DFT results

Crystal & Symmetry & Case & Theory & Result & measured \\
\hline
monoclinic InGaSb2 & Cm & Cd at the Ga position (Cd_Ga) (site 1 of 3), x_Cd = 11.1% & LDA & cell length a 14.67 angstrom; b-axis lattice constant 4.422 angstrom; unit-cell parameter c 12.61 angstrom; mean dopant-site bond length (CN = 4) 2.740 angstrom; relative change in volume per atom 0.479 % & - \\
SnSi2Ge3 & Cm & - & PBEsol & cell length a 13.42 angstrom; b-axis lattice constant 4.054 angstrom; unit-cell parameter c 5.736 angstrom; crystal density 4.615 g/cm³; mean NN distance 2.427 angstrom; angle between the a and c axes of the conventional cell 115.1 degrees & - \\
potassium chloride & - & - & PBEsol & cell length a 6.217 angstrom; crystal density 2.061 g/cm³; mean NN distance 3.108 angstrom; min. internuclear distance 3.108 angstrom & a = 6.293 Å (fcc, 298 K), density = 1.99 g/cm³ (sylvite, specific gravity) \\
monoclinic GaAl5N6 & Cm & C at the N position (C_N) (site 1 of 6), x_C = 5.56% & PBE & cell length a 11.54 angstrom; b-axis lattice constant 3.163 angstrom; unit-cell parameter c 7.413 angstrom; mean dopant-site bond length (CN = 4) 1.965 angstrom; relative change in volume per atom 1.013 % & - \\
trigonal GaAlP2 & P3m1 & N at the P position (N_P) (site 4 of 6), 1 in every 18 substituted & LDA & cell length a 3.782 angstrom; unit-cell parameter c 18.72 angstrom; mean dopant-site bond length (CN = 4) 2.020 angstrom; relative change in volume per atom -2.899 % & - \\
HgS & P3221 & Sb substituting for S, 1 in 12 & PBE & cell length a 4.534 angstrom; unit-cell parameter c 9.780 angstrom; mean dopant-site bond length (CN = 2) 2.687 angstrom; relative change in volume per atom 2.211 % & - \\
hexagonal TaWC2 & P-6m2 & - & PBEsol & cell length a 3.643 angstrom; unit-cell parameter c 4.313 angstrom & - \\
θ-CuGa2 & - & Ni at the Cu position (Ni_Cu), 1 in every 8 substituted & LDA & cell length a 2.773 angstrom; unit-cell parameter c 5.670 angstrom; mean dopant-site bond length (CN = 12) 2.592 angstrom; relative change in volume per atom -0.960 % & - \\
MoAlB MAB phase & - & Ga at the Al position (Ga_Al), x_Ga = 10% & r2SCAN & cell length a 3.206 angstrom; b-axis lattice constant 13.95 angstrom; unit-cell parameter c 3.102 angstrom; mean dopant–nearest-neighbour distance 2.345 angstrom; relative change in volume per atom -0.011 % & - \\
tetragonal LiTiO2 & I41/amd & - & PBE & cell length a 4.071 angstrom; unit-cell parameter c 8.501 angstrom & - \\
MnTiO3 & R3c & - & PBE & cell length a 5.181 angstrom; unit-cell parameter c 14.02 angstrom & a = 5.205, c = 13.699 Å (II, 298 K) \\
trigonal Mg2AsI & P3m1 & with -0.75% equibiaxial strain parallel to (0001) in the ordered crystal's frame & PBEsol & cell length a 4.390 angstrom; unit-cell parameter c 7.413 angstrom & - \\
orthorhombic WIr3O8 & Immm & Ta at the Ir position (Ta_Ir) (site 1 of 2), 1 in every 6 substituted & PBE & cell length a 6.255 angstrom; b-axis lattice constant 6.534 angstrom; unit-cell parameter c 6.638 angstrom; mean dopant-site bond length (CN = 6) 2.017 angstrom; relative change in volume per atom 1.326 % & - \\
hexagonal Hf7ZrN8 & P-6m2 & C at the N position (C_N) (site 4 of 4), x_C = 12.5% & PBEsol & cell length a 3.137 angstrom; unit-cell parameter c 21.61 angstrom; mean dopant-site bond length (CN = 6) 2.245 angstrom; relative change in volume per atom 1.045 % & - \\
rhombohedral BaTiO3 & R3m & - & PBE & cell length a 5.748 angstrom; unit-cell parameter c 7.097 angstrom & a = 5.655, c = 6.953 Å (diffraction) \\
orthorhombic CsLaZnTe3 & Cmcm & Al at the Zn position (Al_Zn), x_Al = 25% & PBE & cell length a 4.675 angstrom; b-axis lattice constant 17.16 angstrom; unit-cell parameter c 12.26 angstrom; mean dopant-site bond length (CN = 4) 2.703 angstrom; relative change in volume per atom 1.153 % & - \\
demicheleite-(I) (bismuth sulfoiodide) & Pnma & - & PBEsol & cell length a 8.451 angstrom; b-axis lattice constant 4.129 angstrom; unit-cell parameter c 10.28 angstrom; crystal density 6.814 g/cm³; mean NN distance 2.808 angstrom; min. internuclear distance 2.611 angstrom & a = 8.513, b = 4.176, c = 10.262 Å (powder X-ray diffraction, on the paper's own axes), density = 6.87 g/cm³ (298 K, X-ray) \\
Mo4S2Se3Te3 & P3m1 & - & r2SCAN+rVV10 & cell length a 3.356 angstrom; unit-cell parameter c 26.72 angstrom & - \\
molybdenum & - & (001) surface slab, approximately 8 Å thick & PBE & cell length a 3.158 angstrom; mean NN distance 2.659 angstrom; thickness t measured between outermost atomic centres 6.021 angstrom & - \\
antifluorite potassium telluride & - & - & r2SCAN & cell length a 8.186 angstrom & a = 8.168 Å (antifluorite) \\
tetragonal ZnCo2S4 & I41/amd & Al at the Zn position (Al_Zn), 1 in every 4 substituted & PBEsol & cell length a 6.713 angstrom; unit-cell parameter c 9.474 angstrom; mean dopant-site bond length (CN = 4) 2.282 angstrom; relative change in volume per atom 0.014 % & - \\
InGaO3 II & - & F at the O position (F_O) (4-fold site), x_F = 16.7% & PBEsol & cell length a 3.346 angstrom; unit-cell parameter c 12.70 angstrom; mean dopant-site bond length (CN = 4) 2.359 angstrom; relative change in volume per atom 6.413 % & - \\
rhombohedral dicalcium nitride & R-3m & C at the N position (C_N), x_C = 8.33% & r2SCAN & cell length a 3.626 angstrom; unit-cell parameter c 19.39 angstrom; mean dopant-site bond length (CN = 6) 2.480 angstrom; relative change in volume per atom 1.734 % & - \\
chalcopyrite zinc tin antimonide & - & - & r2SCAN & cell length a 6.313 angstrom; unit-cell parameter c 12.67 angstrom & a = 6.273, c = 12.546 Å (chalcopyrite, 298 K) \\